NaLaNi (Cmcm), neutral Ni vacancy, Ni-rich
functional: r²SCAN
formation enthalpy: 0.35 eV

Zr5CuSb3 (P6_3/mcm), (10-10) facet
functional: r²SCAN
molecular H2 adsorption energy (DFT, r2SCAN): -0.32 eV

wurtzite-derived Zn3MoN4, (010) facet
functional: the study of adsorption in HSE06+D4 (starting from r²SCAN's structures)
E_ads(O) from HSE06+D4: 2.31 eV
E_ads(S) from HSE06+D4: 0.18 eV
E_ads(O) − E_ads(S) (HSE06+D4): 2.134 eV

MgSc2Te4 (Fd-3m)
functional: derived from HSE06, and from the study of doping limits (r²SCAN, against HSE06's band edges)
Fermi energy range ΔEF between the two doping limits: 1.79 eV

Y2Te5 (Cmcm)
functional: r²SCAN+rVV10
volume per atom: 29.6 Å3/atom

SrCu2O2 (I4_1/amd)
functional: DD-r²SCANH with spin-orbit coupling
calculated bandgap: 3.53 eV
measured: band gap 3.3 eV (tetragonal, direct)

Fe4Co (I4/m), (101) facet
functional: r²SCAN
surface energy per unit area: 2.79 J/m^2

Na2TlGdCl6 (R-3)
functional: an estimate of Ce³⁺'s light (r²SCAN+U ΔSCF and a learned potential's force constants)
estimated Stokes shift for trivalent cerium: 0.14 eV
estimated bandwidth of each component of the Ce³⁺ emission doublet at room temperature: 147 meV

Ca2NiIr3 (R-3m)
functional: r²SCAN
ρ: 11.63 g/cm³
decomposition energy ΔEd (compound minus competing phases): 4 meV atom⁻¹
E_coh: 5.50 eV atom⁻¹
density of states at the Fermi energy: 0.56 per eV per atom

MnSn2Te4 (R-3m)
functional: r²SCAN+rVV10
ρ: 6.39 g/cm³
decomposition energy ΔEd (compound minus competing phases): 1 meV atom⁻¹
E_coh: 3.25 eV atom⁻¹
density of states at the Fermi energy: 0.35 per eV per atom

Ti2SnC MAX phase
functional: r²SCAN
ρ: 6.32 g/cm³
decomposition energy ΔEd (compound minus competing phases): -40 meV atom⁻¹
E_coh: 5.86 eV atom⁻¹
density of states at the Fermi energy: 0.43 per eV per atom
measured: density 6.36 g/cm³ (211 MAX phase, theoretical density from lattice parameters)

ZnGeO3 (Pnma)
functional: HSE
calculated bandgap: 3.97 eV